DFT results

Calculations on lithium metaborate in R-3m, no. 166 with r2SCANh yield a theoretical minimum direct band gap of 6.11 eV, a calculated density of 2.03 g/cc and an energy relative to competing phases of 270 meV per atom. In the lab, LiBO2 (P21/c) shows an optical gap of 7.56 eV (vacuum-UV transmission cutoff) and a density of 2.18 g/cm³.
With HSE06, we obtain for Rb$_{3}$Ac$_{2}$Ta$_{3}$O$_{12}$ in R3, no. 146 a theoretical minimum direct band gap of 5.01 eV, a calculated density of 7.85 g/cc and an energy relative to competing phases of 84 meV per atom.
Calculations on P2-NaCoO2 in P63/mmc with r2SCAN+U yield a theoretical minimum direct band gap of 2.82 eV.
With HSE06, we obtain for AgAuS in P4$_{1}$22, no. 91 a theoretical minimum direct band gap of 2.76 eV.
With HSE06, we obtain for cadmium pyroborate in P-1, no. 2 a theoretical minimum direct band gap of 4.43 eV.
With HSE06, we obtain for BeAlPTe in Pmn21 a theoretical minimum direct band gap of 2.40 eV.
Calculations on Ge2 I6 Os1 in C2/m with r2SCAN+rVV10 yield a theoretical minimum direct band gap of 0.63 eV.
Calculations on TlCoO2 in I-42d with r2SCAN+U yield a theoretical minimum direct band gap of 0.84 eV.
Calculations on PdPtI$_{4}$ in P-1, no. 2 with HSE06 yield a theoretical minimum direct band gap of 1.61 eV.
Calculations on Sr$_{2}$HfGeO$_{6}$ in C2/m, no. 12 with r2SCAN+rVV10 yield a theoretical minimum direct band gap of 5.36 eV.
Calculations on MgVO$_{2}$ in R-3m, no. 166 with HSE06 yield a theoretical minimum direct band gap of 3.44 eV and a calculated density of 4.65 g/cc.
With HSE06, we obtain for Rb$_{5}$OCl$_{3}$ in P4/mmm, no. 123 a theoretical minimum direct band gap of 1.59 eV.
Calculations on CuFe$_{2}$F$_{6}$ in P-1, no. 2 with r2SCAN+U yield a theoretical minimum direct band gap of 0.33 eV.
Calculations on chromic anhydride in Ama2, no. 40 with r2SCAN yield a theoretical minimum direct band gap of 2.46 eV. When it is measured, the optical gap is 2.0 eV (crystalline).
Calculations on V$_{2}$O$_{2}$(SO$_{4}$)$_{3}$ in C2, no. 5 with r2SCAN+U+rVV10 yield a theoretical minimum direct band gap of 2.00 eV.
With HSE06, we obtain for LBO (LBO) a theoretical minimum direct band gap of 8.32 eV, a calculated density of 2.47 g/cc and an energy relative to competing phases of 6 meV per atom. In experiments on LiB3O5 (Pna21), the band gap is 7.75 eV (298 K, direct) and the density is 2.47 g/cm³ (298 K).